formula; symmetry; system; experimental value; method; mean atomic volume [A^3/atom]
cubic perovskite strontium metasilicate; -; under an applied pressure of 15 GPa; SrSiO3 (C2/c) at ambient pressure: volume = 14.87 Å³/atom (293 K, diffraction); AM05; 9.2
Fe3CoNi2Zn2N2; Fmmm; -; -; r2SCAN+rVV10; 10.6